compound, space group, case, functional, bulk modulus K [GPa], measured
ScYN2, P3m1, -, PBEsol, 141, -
orthorhombic Mg2O12Sb3Ta, Cmm2, -, r²SCAN, 188, -
GeSi7, P-4m2, -, PET-OMat-S (machine-learned potential), 84, -
Cd6S4SeTe, P3m1, -, PBEsol, 55, -
rock salt AsIn, -, -, LDA, 76, "bulk modulus = 40.6 GPa (rock-salt, high-pressure phase, extrapolated to zero pressure, EDXD)"
Ni2AgCuIn2, Amm2, -, MACE-MPA-0 (machine-learned potential), 84, -
orthorhombic HfSi4W, F222, -, MACE-MPA-0 (machine-learned potential), 187, -
GaBNP, P3m1, -, PET-MAD-S 1.6+D3(BJ) (machine-learned potential), 164, -
β-Cl2Mg, P-3m1, -, SevenNet-0+D3(BJ) (machine-learned potential), 19, -
Ti3AlN4, P3m1, -, PBEsol, 203, -
orthorhombic AlAs2Ga, Pmn21, -, PBEsol, 72, -
zinc blende FeO, F-43m, using the ZnO cell parameters, LDA, 166, "unstrained FeO (wüstite, Fm-3m): bulk modulus = 153 GPa (298 K, isothermal, K' fixed at 4)"
trigonal Ge3S2Se, P-3m1, -, r²SCAN, 66, -
tetragonal AgGaO2, P4/mmm, -, PBE+D3(BJ), 111, "AgGaO2 (3-layer polytype, R-3m): bulk modulus = 169 GPa (powder, synchrotron XRD to 9.7 GPa)"
orthorhombic F2MoO4Zr, Pmmm, -, PET-OMAD-S (machine-learned potential), 141, -
monoclinic BiBr8Ta, P2/m, -, optB88-vdW, 20, -